Computed values

With DFT (r2SCAN), we obtain for a neutral Ni vacancy in NiCu3 (I4/mmm) (32-atom cell, Cu-rich) an energy of formation of 1.05 eV.
With r²SCAN+SOC, we obtain for the (100) face of BaAuSn3 (I4mm, no. 107) (10.0 Å thick film) a work function φ of 3.75 eV.
Calculations on a neutral missing scandium atom (site 2 of 2) in ScAuOSe (P2_1, no. 4) (32-atom supercell, referenced to the pure elements) with r²SCAN+D3(BJ)-ATM (remark: doubtful: it includes the strain energy of another functional's geometry) yield an energy of formation of 7.18 eV.
Calculations on D03 Fe3Ga (Fm-3m) with DFT-PBEsol yield a maximum local spin moment of 2.411 μB. In experiments on it, the ordered moment is 2.5 μB (for Fe).
Calculations on the (100) face of MgAgCu (P4/nmm, no. 129) (7.6 Å thick film) with TASK yield an average DOS within approximately ±0.2 eV of the Fermi level of 0.291 states/eV per atom.
Calculations on an indium-on-tin substitution in Ca5Sn2Sb (Fmmm, no. 69) (substituted fraction x = 1/8) with DFT (LDA) (remark: doubtful: it includes the strain energy of another functional's geometry) yield an energy of substitution of 0.73 eV.
Calculations on a sodium-on-strontium substitution in double perovskite strontium aluminum niobate (with 25% sodium) with DFT (r2SCAN) yield a lattice constant a of 7.759 Å, an average bond length at the dopant site (12 nearest neighbors) of 2.759 Å and a change in average atomic volume of -1.071 %.
With PET-MAD-S 1.6+D3(BJ) (machine-learned potential), we obtain for ordered Ba0.5Sr0.5InAlTe4 (P422, no. 89) a transverse elastic wave velocity in the polycrystal of 1.712 km/s and a Θ_D (elastic) of 172.0 K.
With DFT-PBEsol, we obtain for In substituting for Pb in FrPbF3 (R3c) (1 in 6) a total spin magnetic moment of the cell of 1 μB and a maximum local spin moment of 0.376 μB.
With rVV10, we obtain for 4Hb-tantalum disulphide (P6_3/mmc, no. 194) a lattice constant a of 3.384 Å and a unit-cell edge length c of 23.93 Å. In experiments on it, a = 3.332, c = 23.62 Å (4Hb).
With r²SCAN+SOC, we obtain for the (110) face of half-Heusler YbPtSb (11.5 Å thick film) (remark: doubtful: it includes the strain energy of another functional's geometry) a surface energy per unit area of 1.07 J/m^2.
Calculations on RbLiZnO2 (C2/m) with hybrid DFT (HSE06) yield a calculated lowest direct band-gap energy E_dir of 3.814 eV.